Simulation summary

- vacancy-ordered double perovskite Cs₂HfCl₆: HSE06@PBE computed minimum direct band gap 5.824 eV; vs experimental value: optical gap 5.6 eV (powder, photoluminescence excitation maximum of the intrinsic 375 nm emission)
- TaNbN₂ (P-6m2, no. 187): DFT-PBE length of lattice vector a 2.953 Å, unit-cell edge length c 5.777 Å, calculated density 11.49 g/cc, mean distance to the closest neighbouring atom 2.233 Å, shortest N–neighbor distance in the first coordination shell 2.232 Å, d_max from N to its first coordination shell 2.236 Å
- Nb3Ni3SnGeSi2 (Pm): DFT-r2SCAN average distance from the Ni site to the atoms in its nearest-neighbour shell 2.417 Å
- CsO₃Cl (R3m, no. 160), -0.75% biaxial strain parallel to (11-20): DFT-PBE volume 21.3 Å3/atom; vs experimental value: unstrained CsO3Cl (R3m): volume 19.67 Å³/atom (298 K, diffraction)